{"formula": "tetragonal Ca1 Mg4 Pd2", "sg": "P4₂/mnm, tetragonal", "xc": "r2SCAN meta-GGA", "magnetic moment [μB/atom]": 0.00}
{"formula": "trigonal Cd1 Mg4 Te5", "sg": "P3m1, trigonal", "case": "Cᵢ", "xc": "r2SCAN+rVV10", "binding energy of one added C atom [eV]": -5.17, "volume that one added C atom takes up [Å³]": 11.9, "change of the cell's net moment with one C atom added [μB]": 2}
{"formula": "VReO4", "sg": "C2/m", "case": "neutral O vacancy, O-rich", "xc": "r2SCAN meta-GGA", "formation energy [eV]": 4.70}
{"formula": "orthorhombic Al1 B4 Ca1", "sg": "Cmmm, orthorhombic", "xc": "r2SCAN meta-GGA", "magnetic moment [μB/atom]": 0.00}
{"formula": "ErPdSn", "sg": "P-62m", "case": "(30-32) surface", "xc": "r2SCAN meta-GGA", "work function [eV]": 3.87}
{"formula": "(100)-oriented triclinic Al8 Bi1 In3 Sb12 surface", "sg": "P1, triclinic", "xc": "r2SCAN meta-GGA", "surface energy [J/m2]": 0.46}
{"formula": "tetragonal Mg7 Ni16 O32 Zn1", "sg": "I4̄2m, tetragonal", "xc": "r2SCAN+U", "largest atomic moment [μB]": 0.98, "magnetisation [T]": 0.33, "lead of parallel spins over the best other order [meV per magnetic atom]": 5}
{"formula": "MgRh3", "sg": "Pm-3m", "xc": "r2SCAN meta-GGA", "formation energy [eV/atom]": -0.20}
{"formula": "tetragonal Ag2 Ba1 Hg2 O4", "sg": "P4/nbm, tetragonal", "xc": "HSE06 hybrid DFT", "calculated least direct gap [eV]": 2.46, "calculated band gap with spin-orbit coupling [eV]": 1.96}
{"formula": "rhombohedral Hf5 In2 N3", "sg": "R3̄m, rhombohedral", "xc": "r2SCAN meta-GGA", "bulk modulus [GPa]": 172}
{"formula": "monoclinic Bi1 K1 O2", "sg": "C2/c, monoclinic", "xc": "r2SCAN meta-GGA", "volume [Å³/atom]": 19.1, "experimental value": "volume 18.92 Å³/atom (diffraction)"}
{"formula": "orthorhombic Cu1 O2 Zr4", "sg": "Cmcm, orthorhombic", "xc": "r2SCAN meta-GGA", "surface energy of the lowest termination of the easiest face [J/m²]": 1.62, "work function of the lowest termination of the easiest face [eV]": 3.37}
{"formula": "ScB12", "sg": "Fm-3m", "xc": "DFT (PBEsol)", "density [g/cm³]": 2.89, "energy above competing phases [meV/atom]": -11, "states at Fermi level [per eV per atom]": 0.08, "experimental value": "density 2.836 g/cm³ (cubic, X-ray density)"}
{"formula": "triclinic Be1 Co4 Mg3 O32 P8 Sr4", "sg": "P1, triclinic", "xc": "r2SCAN+U", "formation energy [eV/atom]": -2.72}
{"formula": "monoclinic Hf6 Mo11 O48 Ru1", "sg": "Cm, monoclinic", "xc": "r2SCAN+rVV10", "bulk modulus [GPa]": 36}
{"formula": "orthorhombic S2 Sb1 Sc4", "sg": "Cmcm, orthorhombic", "xc": "r2SCAN+rVV10", "bulk modulus [GPa]": 94}
{"formula": "Sc3Se", "sg": "P-6m2", "xc": "r2SCAN meta-GGA", "formation energy [eV/atom]": -0.83}
{"formula": "monoclinic Au1 Cu4 Zn1", "sg": "P2₁/m, monoclinic", "xc": "r2SCAN meta-GGA", "magnetic moment [μB/atom]": 0.00}
{"formula": "(001)-oriented tetragonal Ba1 O12 Sr3 Ti4 surface", "sg": "P4/mmm, tetragonal", "xc": "r2SCAN meta-GGA", "surface energy [J/m2]": 1.10}
{"formula": "monoclinic Ir1 O6 Sc1 Sr2", "sg": "C2/m, monoclinic", "xc": "r2SCAN meta-GGA", "calculated band gap [eV]": 0.00}
{"formula": "tetragonal Ir1 La1 Zr1", "sg": "P4/nmm, tetragonal", "xc": "r2SCAN meta-GGA", "formation energy [eV/atom]": -0.76}
{"formula": "(112̄0)-oriented rhombohedral Ge1 In1 O2 surface", "sg": "R3̄m, rhombohedral", "xc": "r2SCAN meta-GGA", "surface energy [J/m2]": 0.43}
{"formula": "hexagonal Ge1 N1 Sc2", "sg": "P6₃/mmc, hexagonal", "xc": "r2SCAN meta-GGA", "density [g/cm³]": 4.78, "energy above competing phases [meV/atom]": 100, "cohesive energy [eV/atom]": 5.61, "states at Fermi level [per eV per atom]": 0.27}
{"formula": "cubic Fe1 Ga12 Sc4", "sg": "Im3̄m, cubic", "xc": "r2SCAN meta-GGA", "formation energy [eV/atom]": -0.48}